{"compound": "tetragonal Ga2AlP3", "space_group": "I-4m2, #119", "method": "DFT-r2SCAN", "lattice constant a [Å]": 3.862, "cell parameter along the c axis [Å]": 16.35, "calculated density [g/cm^3]": 3.532, "mean nearest-neighbour distance [Å]": 2.362, "minimum distance from Al to its nearest neighbors [Å]": 2.363, "maximum first-shell Al–neighbour separation r_max [Å]": 2.363}
{"compound": "MgCd2Zn2O5", "space_group": "R3m", "system": "-2% biaxial strain in the (10-10) plane", "method": "DFT-HSE06", "lattice constant a [Å]": 3.389, "cell parameter along the c axis [Å]": 41.07, "calculated density [g/cm^3]": 5.736, "mean nearest-neighbour distance [Å]": 1.992, "minimum distance from Cd to its nearest neighbors [Å]": 2.132, "maximum first-shell Cd–neighbour separation r_max [Å]": 2.176}
{"compound": "orthorhombic ordered In0.75Al0.25As0.75Sb0.25", "space_group": "Pmm2, #25", "system": "at 1.5 GPa", "method": "DFT-HSE06", "lattice constant a [Å]": 4.280, "unit-cell parameter b [Å]": 8.591, "cell parameter along the c axis [Å]": 6.026, "calculated density [g/cm^3]": 5.380, "mean nearest-neighbour distance [Å]": 2.567, "minimum distance from As to its nearest neighbors [Å]": 2.465}
{"compound": "Zr2Pt2GeSi", "space_group": "R3m", "method": "DFT-r2SCAN", "lattice constant a [Å]": 4.340, "cell parameter along the c axis [Å]": 21.27, "calculated density [g/cm^3]": 9.668, "mean nearest-neighbour distance [Å]": 2.638}
{"compound": "anatase (TiO2)", "system": "+0.8% uniaxial strain along [001]", "method": "DFT-r2SCAN", "lattice constant a [Å]": 3.769, "cell parameter along the c axis [Å]": 9.661, "calculated density [g/cm^3]": 3.865, "mean nearest-neighbour distance [Å]": 1.931, "minimum distance from O to its nearest neighbors [Å]": 1.931, "maximum first-shell O–neighbour separation r_max [Å]": 1.993, "experiment": "unstrained TiO2 (anatase, I41/amd): a = 3.776, c = 9.486 Å, density = 3.84 g/cm³ (theoretical density)"}
{"compound": "TaW4", "space_group": "R-3m", "system": "+2% biaxial strain in the (11-20) plane", "method": "DFT-r2SCAN", "lattice constant a [Å]": 4.560, "cell parameter along the c axis [Å]": 14.10, "calculated density [g/cm^3]": 18.33, "mean nearest-neighbour distance [Å]": 2.738, "minimum distance from Ta to its nearest neighbors [Å]": 2.757, "maximum first-shell Ta–neighbour separation r_max [Å]": 2.846}
{"compound": "hexagonal Hf6PtAl2", "space_group": "P-62m, #189", "system": "at 8 GPa", "method": "DFT-r2SCAN", "lattice constant a [Å]": 7.782, "cell parameter along the c axis [Å]": 3.269, "calculated density [g/cm^3]": 12.79, "mean nearest-neighbour distance [Å]": 2.784, "minimum distance from Pt to its nearest neighbors [Å]": 2.661, "maximum first-shell Pt–neighbour separation r_max [Å]": 2.661, "experiment": "Hf6PtAl2 (P-62m) at ambient pressure: a = 7.905, c = 3.344 Å (polycrystal, X-ray powder diffraction)"}
{"compound": "Cu2ZnSiS3Te", "space_group": "Cm", "method": "DFT-r2SCAN", "lattice constant a [Å]": 7.720, "unit-cell parameter b [Å]": 7.565, "cell parameter along the c axis [Å]": 6.613, "calculated density [g/cm^3]": 4.650, "mean nearest-neighbour distance [Å]": 2.262, "lattice parameter β (conventional cell) [degrees]": 124.7}